[rVV10] AlAsSe3 (C2/m), Te substituting for Se (next to 2 Al and 1 As), 1 in 18: calculated largest energy gap near the Fermi level = 0.440 eV, calculated HOMO-LUMO gap = 0.440 eV
[HSE06+D3] monoclinic V2O5 (C2/m): V/N = 13.1 Å³ per atom [experimental value: volume = 12.42 Å³/atom (diffraction)]
[r2SCAN] tetragonal Ti5In2Sn (I4/mmm), neutral indium on the titanium site (InTi) (next to 4 Sn and 8 Ti), 40-atom simulation cell, with respect to the elemental phases: formation energy E_f = 0.27 eV
[PBEsol] hexagonal NpIrSn (P-62m): lattice parameter a = 7.293 Å, cell length c = 3.982 Å
[rev-vdW-DF2] tetragonal TiMo2Al2 (P4/mbm), (100) surface, 6.7-Å-thick slab: DOS within ~0.2 eV of EF = 0.894 states/eV per atom
[PBEsol+SOC] monoclinic H2V2O5 (C2/m): DOS within ~0.2 eV of EF = 0.292 states/eV per atom, largest on-site spin moment = 1.000 Bohr magnetons, max. abs. orbital moment on a single atom = 0.029 Bohr magnetons
[rVV10] monoclinic NaGaAs (C2/m), (001) surface, 7.1-Å-thick slab: E_vac − E_CBM = 2.92 eV
[r2SCAN+SOC] Y4RuIr (C2/c), Ta substituting for Y (12-fold site), 1 in 16: DOS within ~0.4 eV of EF = 0.777 states/eV per atom
[SevenNet-l3i5 (machine-learned potential)] orthorhombic Al5N2PSb2 (Imm2): enthalpy of formation = -0.37 eV per atom
[LDA] orthorhombic WSnS4 (Pmmn), isolated sheet, layer count 3: DOS within ~0.2 eV of EF = 0.339 states/eV per atom
[r2SCAN] BaCaAs2 (P-6m2) (remark: doubtful: the gap is so narrow that the bands may be inverted): electron band mass = 0.23 mₑ
[vdW-DF2] orthorhombic MoNi2Si3 (Pmc2_1): DOS within ~0.4 eV of EF = 0.335 states/eV per atom
[WC] triclinic MgAu8Ga2 (P-1), neutral gallium vacancy (VGa), 33-atom supercell: DOS within ~0.4 eV of EF = 0.258 states/eV per atom
[r2SCAN+rVV10] orthorhombic ZrO2 (Pca2_1): calculated largest energy gap near the Fermi level = 4.381 eV, calculated HOMO-LUMO gap = 4.381 eV [experimental value: ZrO2 (phase not stated): band gap = 5.8 eV (indirect)]
[r2SCAN] monoclinic ordered GaP0.5As0.5 (P2_1/m), neutral gallium vacancy (VGa) (next to 1 As, 1 Ga and 2 P), 32-atom simulation cell, with respect to the elemental phases (remark: doubtful): formation energy E_f = 2.79 eV
[r2SCAN] In2Ga2P3As (Amm2), neutral O interstitial, 32-atom cell: calculated largest energy gap near the Fermi level = 1.098 eV, calculated HOMO-LUMO gap = 1.098 eV
[r2SCAN+D3(BJ)] tetragonal Zr4NbPd3 (P4/mmm), (110) surface, 7.2-Å-thick slab: vacuum work function = 3.99 eV
[PET-OMat-S (machine-learned potential)] monoclinic Pb3CdSnTe5 (Cm), (010) surface, 6.7-Å-thick slab: surface energy per unit area = 0.31 J m-2
[r2SCAN] trigonal Hf6In2N (P-3m1): V/N = 19.5 Å³ per atom
[LDA] tetragonal YFe2GeP (I4mm), (100) surface, 5.8-Å-thick slab: magnetic moment = 0.21 μB/atom
[optPBE-vdW] As2Te3, isolated sheet: E_vac − E_VBM = 5.07 eV
[TM] monoclinic ordered Mg0.5Cd0.5Se0.5Te0.5 (Cc), (010) surface, 17.6-Å-thick slab (remark: doubtful: it includes the strain energy of another functional's geometry): surface energy per unit area = 0.38 J m-2
[r2SCAN] orthorhombic MnCu5Ge2 (Amm2) (remark: not the ground state): volumetric mass density = 8.395 g/cm3, average nearest-neighbour interatomic distance = 2.590 Å, lattice parameter a = 4.198 Å, lattice constant b = 5.278 Å, cell length c = 9.248 Å, mean separation ⟨d⟩ between manganese and its 12 closest neighbors = 2.631 Å
[r2SCAN] tetragonal IrCuAl6 (P4/mmm), neutral aluminum vacancy (VAl) (next to 8 Al and 4 Cu), 32-atom supercell: average outward relaxation of the first-neighbor shell around the defect = -0.027 Å, maximum host-atom displacement = 0.074 Å